DFT results

## La<sub>4</sub>CNF<sub>2</sub> (space group P2/m)
r²SCAN results
ε<sub>2</sub>^inter(0.5 eV): 39
ε<sub>2</sub>^inter(0.75 eV): 19
ε<sub>2</sub>^inter(1 eV): 23
ε<sub>2</sub>^inter(1.25 eV): 9.4
ε<sub>2</sub>^inter(1.5 eV): 4.2
ε<sub>2</sub>^inter(2 eV): 3.7

## Sc6PdC4 (space group Cmcm)
r²SCAN results
L*: 74
color coordinate a*: -1
CIE b*: 7
CIELAB chroma C*: 7

## C<sub>16</sub>H<sub>16</sub>BClFeO<sub>3</sub> (space group P-1)
r²SCAN+rVV10 shifted to the HSE06 gap results
refractive index at 589 nm for light polarized at 35° to a: 1.71
n(589 nm) at 47° from c: 1.77
index of refraction at 43° to the b-axis for a wavelength of 589 nm: 1.86

## Au<sub>6</sub>AgCu (space group P4/mmm)
r²SCAN results
mean Bader charge on copper atoms: 0.43 e
mean Bader charge on silver atoms: 0.29 e
mean Bader charge on gold atoms: -0.12 e

## U<sub>3</sub>MnRb<sub>2</sub>O<sub>12</sub> (space group R-3m)
r²SCAN+U results
average electron effective mass: 5.60 m_0

## C12H36AlCl3O6S6 (space group R-3)
r²SCAN+rVV10 results
zz component of the Al electric-field-gradient tensor in its principal axis system: 0.048 ×10²¹ V/m²
electric field gradient asymmetry η at the aluminum nucleus: 0.00
magnitude of the Al quadrupole coupling constant: 0.172 MHz
highest zero-field quadrupole resonance frequency of the Al nuclei: 0.052 MHz
zz component of the O electric-field-gradient tensor in its principal axis system: 17.3 ×10²¹ V/m²
electric field gradient asymmetry η at the oxygen nucleus: 0.11

## MgNaSb (space group P4/nmm)
r²SCAN+rVV10 results
mean Bader charge on sodium atoms: 0.83 e
mean Bader charge on magnesium atoms: 1.54 e
mean Bader charge on antimony atoms: -2.37 e

## Cu<sub>7</sub>RaK<sub>3</sub>S<sub>6</sub> (space group C2/m)
r²SCAN results
3p-projected electron count per K site in the occupied bands: 6.0
mean energy of the filled potassium 3p states measured from the valence band edge: -14.46 eV
3d-projected electron count per Cu site in the occupied bands: 9.7
mean energy of the filled copper 3d states measured from the valence band edge: -2.44 eV
3p-projected electron count per S site in the occupied bands: 5.1
mean energy of the filled sulfur 3p states measured from the valence band edge: -3.51 eV

## UGaNaO<sub>5</sub> (space group C2/c)
HSE results
calculated minimum direct energy gap: 3.87 eV
calculated band gap with SOC: 3.47 eV
calculated lowest direct bandgap including spin-orbit interaction: 3.47 eV

## CuMg2(AsO4)2 (space group P-1)
r²SCAN results
electron effective mass along the a axis: 6.9 m_0

## V3Cr2Ni (space group P4/mmm)
r²SCAN results
plasma frequency: 3.82 eV
root-mean-square Fermi velocity: 3.19 ×10⁵ m/s
figure of merit ρ<sub>0λ</sub>: 12.0 ×10⁻¹⁶ Ω m²
minimum plasma frequency: 3.26 eV
ħω_p (max): 4.07 eV
resistivity–mean free path product along the best axis: 10.4 ×10⁻¹⁶ Ω m²

## Pd<sub>4</sub>La<sub>11</sub>Ge<sub>6</sub> (space group C2/m)
r²SCAN results
plasma frequency: 1.20 eV
root-mean-square Fermi velocity: 1.63 ×10⁵ m/s
figure of merit ρ<sub>0λ</sub>: 61.9 ×10⁻¹⁶ Ω m²
minimum plasma frequency: 0.79 eV
ħω_p (max): 1.55 eV
resistivity–mean free path product along the best axis: 42.2 ×10⁻¹⁶ Ω m²

## Pu<sub>2</sub>PdTlS<sub>4</sub> (space group Cmcm)
r²SCAN results
ρλ along the worst axis: 243 ×10⁻¹⁶ Ω m²
current spin polarisation P: 75 %

## Nb<sub>4</sub>Ta<sub>5</sub> (space group Fmmm)
r²SCAN results
DOS(E<sub>F</sub>) (with SOC): 1.26 per eV per atom
binding energy per atom relative to free atoms (SOC included): 7.00 eV atom⁻¹

## Sn<sub>2</sub>Cu<sub>5</sub>S<sub>7</sub> (space group C2)
r²SCAN results
DOS(E<sub>F</sub>): 0.37 per eV per atom

## Al<sub>5</sub>Y<sub>6</sub>Li (space group Cmmm)
r²SCAN results
plasma frequency: 2.41 eV
root-mean-square Fermi velocity: 3.60 ×10⁵ m/s
figure of merit ρ<sub>0λ</sub>: 32.9 ×10⁻¹⁶ Ω m²
minimum plasma frequency: 2.34 eV
ħω_p (max): 2.46 eV
resistivity–mean free path product along the best axis: 32.1 ×10⁻¹⁶ Ω m²

## Na2Mg(CO3)2 (space group R-3)
r²SCAN results
pressure derivative of the band gap: 17.7 meV/GPa
calculated volumetric deformation potential of the energy gap: -1.29 eV
calculated direct band gap deformation potential ∂E<sub>g</sub>,dir/∂ln V: -2.64 eV
incompressibility K: 73.2 GPa
expt.: bulk modulus = 71.1 GPa (single crystal, synchrotron single-crystal XRD in a diamond-anvil cell to 13.7 GPa)

## double perovskite OsSm<sub>2</sub>LiO<sub>6</sub>
r²SCAN shifted to the HSE06 gap results
static refractive index n(0): 2.20
electronic part of the relative permittivity (ε<sub>el</sub>): 4.86
refractive index at 589 nm: 2.32
optical anisotropy Δn in the long-wavelength limit: 0.094
birefringence Δn at 589 nm: 0.148
direct absorption onset at α = 1 μm⁻¹: 2.69 eV

## yttrium oxysulfide (space group P6<sub>3</sub>/mmc)
r²SCAN results
DOS effective mass m<sub>d</sub>* of the conduction band: 1.1 m_0
electron effective density of states (Nc) at room temperature: 2.8e+19 per cm³
energy separation between the two lowest conduction bands: 0.40 eV
hole mass: 1.3 m_0
m*<sub>DOS</sub>,h: 2.7 m_0
effective density of states in the valence band at room temperature: 1.1e+20 per cm³

## Na<sub>4</sub>B<sub>2</sub>O<sub>5</sub> (space group C2/c)
r²SCAN results
C<sub>44</sub>: 21.9 GPa
C<sub>55</sub>: 38.4 GPa
C<sub>66</sub>: 28.4 GPa
C<sub>15</sub>: -15.1 GPa
C<sub>25</sub>: 4.2 GPa
C<sub>35</sub>: -0.8 GPa

## YLiRb<sub>2</sub>At<sub>6</sub> (space group Fm-3m)
r²SCAN+rVV10 shifted to the HSE06 gap results
static refractive index n(0): 2.07
electronic part of the relative permittivity (ε<sub>el</sub>): 4.29
refractive index at 589 nm: 2.18
Abbe number (ν<sub>d</sub>): 12
direct absorption onset at α = 1 μm⁻¹: 3.52 eV
calculated onset energy in excess of the band gap E<sub>g</sub>: 0.14 eV

## ZnAuCoNb (space group P4mm)
r²SCAN results
4d-projected electron count per Nb site in the occupied bands: 4.4
mean energy of the filled niobium 4d states measured from the Fermi level: -2.29 eV
3d-projected electron count per Co site in the occupied bands: 7.8
mean energy of the filled cobalt 3d states measured from the Fermi level: -2.37 eV
5d-projected electron count per Au site in the occupied bands: 9.7
mean energy of the filled gold 5d states measured from the Fermi level: -5.09 eV

## Ga<sub>4</sub>Pd<sub>6</sub>La (space group P-6m2)
r²SCAN results
real part of the dielectric function at 633 nm: -2.2
ε<sub>2</sub> at 633 nm: 18

## Eu<sub>2</sub>LiH<sub>4</sub> (space group I4/mmm)
r²SCAN results
L*: 60
color coordinate a*: 0.00
CIE b*: 7
CIELAB chroma C*: 7

## NpAsTe (space group P2<sub>1</sub>/m)
r²SCAN+rVV10 results
volume: 26.0 Å³ per atom

## Sr6GeO8 (space group Fm-3m)
r²SCAN results
bulk modulus B<sub>0</sub>: 97 GPa

## BaBr2·2H2O (space group C2/c)
r²SCAN results
zz component of the Ba electric-field-gradient tensor in its principal axis system: 8.93 ×10²¹ V/m²
electric field gradient asymmetry η at the barium nucleus: 0.71
magnitude of the Ba quadrupole coupling constant: 51.0 MHz
highest zero-field quadrupole resonance frequency of the Ba nuclei: 27.6 MHz
zz component of the O electric-field-gradient tensor in its principal axis system: -13.6 ×10²¹ V/m²
electric field gradient asymmetry η at the oxygen nucleus: 0.80

## SrTcBr6 (space group C2/m)
r²SCAN+rVV10 shifted to the HSE06 gap results
calculated onset energy in excess of the band gap E<sub>g</sub>: 0.16 eV
direct absorption onset at α = 10 μm⁻¹: 2.79 eV
coefficient of direct absorption for 589 nm light: 0.00 per μm
ideal PCE at 0.5 μm absorber thickness (direct transitions only): 9.2 %

## CaLa8Ir4 (space group C2/m)
r²SCAN results
ρλ along the worst axis: 43.1 ×10⁻¹⁶ Ω m²

## bismuth arsenate (space group Pmn2<sub>1</sub>)
r²SCAN results
average Bader volume of Bi: 18.2 Å3
average Bader volume of As: 7.9 Å3
average Bader volume of O: 15.4 Å3

## BaSrYWO6 (space group P2)
r²SCAN+U results
electron effective mass at 4° from [10−1]: 0.58 m_0
electron effective mass at 4° from [101]: 0.59 m_0

## TiIr5Ga4 (space group P4/mmm)
r²SCAN results
Ti 3d partial density of states at the Fermi level per eV per Ti atom: 0.72
Ir 5d partial density of states at the Fermi level per eV per Ir atom: 0.55
Ga 4s partial density of states at the Fermi level per eV per Ga atom: 0.061
Ga 4p partial density of states at the Fermi level per eV per Ga atom: 0.11